Computed values

[PBEsol+DMFT] Fe3 Ni1 Pt2(110) [P4/mmm], 3.7 Å film: largest lasting moment of a d shell in the paramagnet = 2.846 μB, largest instantaneous moment of a d shell = 2.983 μB
[rev-vdW-DF2] C1 Ge2 Si3(11-20) [P3m1], 5.5 Å film: work function = 4.93 eV
[DFT-PBEsol] palmierite-type Ba₃Nb₂O₈, substitutional germanium impurity at the oxygen site (Ge_O) (2-fold site), 1 in 32: theoretical gap between filled and empty levels = 0.856 eV
[DFT (r2SCAN)] Mn1 P1 Pd1(100) [P4/nmm], 5.4 Å film: surface energy = 1.17 J/m2
[r2SCAN+D3(BJ)] In1 Pd2 Si1 Sr1 [P4/nmm], neutral palladium self-interstitial (Pdᵢ), 30-atom cell, from the pure elements: defect formation energy = 0.84 eV
[hybrid DFT (HSE06)] Hg1 Se4 Sn1 Tl2 [I-42m], substitutional tellurium impurity at the selenium site (Te_Se), 25% Te: theoretical widest gap near the Fermi level = 1.192 eV, theoretical gap between filled and empty levels = 1.192 eV; vs lab value: undoped Hg1 Se4 Sn1 Tl2 (I-42m): band gap = 1.26 eV
[DFT-PBEsol] Mo1 Ru1 V1 [P4/nmm]: volume = 13.9 Å³/atom
[DFT-PBEsol] MoCr2 [Fd-3m], neutral Mo vacancy, 24-atom cell: density of states within about 0.4 eV of the Fermi level = 1.120 states/eV per atom
[HISS] Ag1 Au3 Ga4 Y2 [P-4m2]: density of states within about 0.4 eV of the Fermi level = 0.367 states/eV per atom
[SevenNet-l3i5 (machine-learned potential)] O5 Sc2 Zn2 [P-3m1]: bulk modulus = 79 GPa
[DFT (r2SCAN)] Ir1 Mg3 Pt2 Y3 [P31m], neutral platinum monovacancy (V_Pt), 27-atom cell, from the pure elements: defect formation energy = 3.13 eV
[DFT-PBEsol] Li4 O5 U1 [I4/m], substitutional phosphorus impurity at the oxygen site (P_O) (next to 5 Li and 1 U), 1 in 20: theoretical widest gap near the Fermi level = 0.674 eV, theoretical gap between filled and empty levels = 0.319 eV
[r2SCAN+rVV10] Hf3 Nb1 S8 [P-3m1], neutral sulfur self-interstitial (Sᵢ), 36-atom cell, from the pure elements (remark: doubtful: it includes the strain energy of another functional's geometry): defect formation energy = 1.70 eV
[hybrid DFT (HSE06)] K1 S4 Si1 Y1 [P2₁], substitutional zirconium impurity at the yttrium site (Zr_Y), 1 in 4: theoretical widest gap near the Fermi level = 2.168 eV, theoretical gap between filled and empty levels = 1.435 eV, net spin moment of the cell = 1 μB, largest spin moment on one atom = 0.603 μB
[DFT (r2SCAN)] YScInN3 [Pmmn], Ge substituting for In, 1 in 8: lattice constant a = 3.313 Å, lattice constant b = 4.716 Å, lattice constant c = 9.887 Å, mean distance from the doped site to its 6 nearest neighbours = 2.323 Å, change in volume per atom = -0.252 %
[DFT-PBEsol] C4 Hg1 N4 Se4 Zn1 [I-4], substitutional boron impurity at the carbon site (B_C), 1 in 8: net spin moment of the cell = 1 μB, largest spin moment on one atom = 0.190 μB